First-principles data

HSE06 hybrid DFT run on (1 0 0) B-type lutetium oxide surface, slab thickness = 11.2 Å finished: ionization energy = 6.26 eV
DFT (PBEsol) run on WTiSi2C4 (space group P3m1, #156), Sn incorporated on the Si sublattice (SnSi) (site 2 of 2), x_Sn = 25% finished: density of states within about 0.4 eV of the Fermi level = 0.278 states/eV per atom
vdW-DF-cx run on Ba2Au4Ga3Sb (space group C222, #21), K incorporated on the Ba sublattice (KBa), 1-in-6 replacement finished: density of states within about 0.4 eV of the Fermi level = 0.443 states/eV per atom
HSE06 hybrid DFT run on Sc2ZrN3 (space group P-3m1), Pb substituting for Zr, 1 in 4 finished: density of states within about 0.4 eV of the Fermi level = 0.126 states/eV per atom
r2SCAN meta-GGA run on Hf2ZrCrN4 (space group Pmmm, #47) finished: longitudinal speed of sound in a polycrystal = 6.790 km/s, transverse speed of sound in a polycrystal = 3.970 km/s, elastic Debye temperature = 585.8 K
r2SCAN meta-GGA run on L12 FePd3, W incorporated on the Fe sublattice (WFe), 1-in-8 replacement finished: substitution energy = 0.49 eV
SevenNet-l3i5 (machine-learned potential) run on ordered Sr0.5Ca2.5Mg2 (space group P4/mmm, #123) finished: elastic constant C44 = 13.68 GPa, Poisson's ratio (Hill average) = 0.317, longitudinal speed of sound in a polycrystal = 4.168 km/s, transverse speed of sound in a polycrystal = 2.157 km/s, elastic Debye temperature = 220.6 K
rVV10 run on tantalum diselenide (space group R-3m, #166), 2D form, layer number N = 1 finished: work function = 4.77 eV; vs expt.: TaSe2 (P63/mmc): work function = 5.5 eV (film, 4 layers, in-situ ultraviolet photoemission)
r2SCAN meta-GGA run on (1 1 0) Rh2NiAl surface (space group Fm-3m, #225), slab thickness = 8.3 Å finished: net magnetic moment = 0.52 μB/atom
DFT (PBEsol) run on (1 0 1) Co2Fe surface (space group I4/mcm, #140), slab thickness = 8.6 Å finished: net magnetic moment = 2.02 μB/atom
r2SCAN meta-GGA run on RhSn2, thin film exposing the (101) face, ~11 Å thick, outermost Sn replaced by Ga finished: density of states within about 0.2 eV of the Fermi level = 0.501 states/eV per atom
PET-OMAD-S (machine-learned potential) run on Sr2AlTe4 (space group P21/m, #11) finished: shear modulus (Hill average) = 15.43 GPa, Young's modulus (Hill average) = 39.66 GPa, highest zone-centre vibration of the computed cell = 343.1 cm⁻¹, Poisson's ratio (Hill average) = 0.285, longitudinal speed of sound in a polycrystal = 3.137 km/s, transverse speed of sound in a polycrystal = 1.719 km/s
r2SCAN-L run on SrMgAl3 (space group I-4m2, #119), neutral Mg self-interstitial (Mg_{i}), periodic cell with 45 atoms finished: density of states within about 0.4 eV of the Fermi level = 0.299 states/eV per atom
r2SCAN+rVV10 run on (1 1 0) Co3Pt4Cu surface (space group P4/mmm, #123), slab thickness = 9.5 Å (remark: doubtful: it includes the strain energy of another functional's geometry) finished: surface energy = 2.49 J/m2
DFT-LDA run on Zr2TiGe2 (space group P4/mbm) finished: density of states within about 0.4 eV of the Fermi level = 0.864 states/eV per atom
mBEEF run on 1T-titanium ditelluride (space group P-3m1, #164) finished: density of states within about 0.4 eV of the Fermi level = 0.455 states/eV per atom
r2SCAN meta-GGA run on (1 1 0) SrZrPd2 surface (space group P4/mmm, #123), slab thickness = 4.8 Å finished: surface energy = 0.88 J/m2
r2SCAN meta-GGA run on monocalcium aluminate (space group P21/m, #11), Sc incorporated on the Ca sublattice (ScCa), 1-in-4 replacement finished: net spin moment of the cell = 1 μB, largest spin moment on one atom = 0.596 μB
DFT (PBEsol) run on TiNiZnIn (space group F-43m, #216) finished: calculated band gap = 0.00 eV
HSE06 hybrid DFT run on ordered In1.5Al1.5NAs2 (space group P3m1, #156) finished: density of states within about 0.4 eV of the Fermi level = 0.042 states/eV per atom
r2SCAN meta-GGA run on V3InC2 (space group P63/mmc, #194), neutral missing In atom (Va_{In}), periodic cell with 48 atoms finished: density of states within about 0.4 eV of the Fermi level = 0.614 states/eV per atom
HSE06 hybrid DFT run on Mg3RhCu2In3, thin film exposing the (10-10) face, thickness: approx. 13 Å, indexing: ordered cell, substitution: Cd for outermost In finished: work function = 3.96 eV
PET-OMat-S (machine-learned potential) run on Fe3Co2Pt7Ni2 (space group P4/mmm, #123) finished: elastic constant C44 = 108.1 GPa, Poisson's ratio (Hill average) = 0.274
HSE06 hybrid DFT run on (1 1 0) MnZn2N3 surface (space group Cmc21, #36), slab thickness = 9.4 Å (remark: not the ground state) finished: ionization energy = 5.14 eV
DFT (PBEsol) run on SrYZn2Ga2 (space group P-3m1, #164), neutral Ga on the Y site (GaY), periodic cell with 24 atoms finished: density of states within about 0.4 eV of the Fermi level = 0.447 states/eV per atom
WC run on TlBr (space group P63/mmc) (remark: doubtful: it includes the strain energy of another functional's geometry) finished: formation energy = -0.83 eV/atom; vs expt.: TlBr (Pm-3m): formation enthalpy = -41.5 kcal/mol (298 K)
DFT-LDA run on Sn3Pt2S10 (space group C2/m, #12), 2D form, layer number N = 1 (remark: doubtful: it includes the strain energy of another functional's geometry) finished: formation energy = -0.50 eV/atom
PET-OMat-S (machine-learned potential) run on Ca3EuBi2Sb4 (space group Cm, #8) finished: volume = 31.2 Å³/atom
DFT (PBEsol) run on IrAl3 (space group P63/mmc), Sb substituting for Ir, 25% Sb finished: lattice constant a = 4.244 Å, lattice constant c = 8.572 Å, mean distance from the doped site to its 11 nearest neighbours = 3.257 Å, change in volume per atom = 10.87 %
HSE06+D3 run on SiGeS2Se2 (space group P21) finished: calculated band gap = 3.25 eV
HSE06 hybrid DFT run on (10-10) MgYAl4 surface (space group P-3m1, #164), slab thickness = 9.5 Å (remark: doubtful) finished: work function = 3.40 eV
DFT (PBEsol) run on Sc6Te2Se (space group C2/m, #12), neutral Se self-interstitial (Se_{i}), periodic cell with 27 atoms finished: density of states within about 0.4 eV of the Fermi level = 0.793 states/eV per atom